{"formula": "Na₆OPo₂", "sg": "#164", "xc": "r²SCAN", "volume [Å³ per atom]": 24.6}
{"formula": "VNb2TaC4", "sg": "Pmmm", "xc": "GGA-PBEsol", "volume [Å³ per atom]": 10.5}
{"formula": "Mg2RhAl2In", "sg": "C2/m", "xc": "rev-vdW-DF2", "volume [Å³ per atom]": 18.2}
{"formula": "Sn5GeC4", "sg": "Imm2", "xc": "AM05", "volume [Å³ per atom]": 18.0}
{"formula": "ordered AlP₀.₈Sb₀.₂", "sg": "#82", "case": "-3% (001) biaxial strain", "xc": "PET-OMAD-S (machine-learned potential)", "volume [Å³ per atom]": 21.2}
{"formula": "MnCu₂Ga", "sg": "#225", "xc": "r²SCAN", "volume [Å³ per atom]": 12.9}
{"formula": "SrCuZn₂In", "sg": "#44", "xc": "HSE06", "volume [Å³ per atom]": 21.9}
{"formula": "LuPd₂Sn", "sg": "#225", "xc": "vdW-DF-cx", "volume [Å³ per atom]": 18.4, "experiment": "volume = 18.34 Å³/atom (diffraction)"}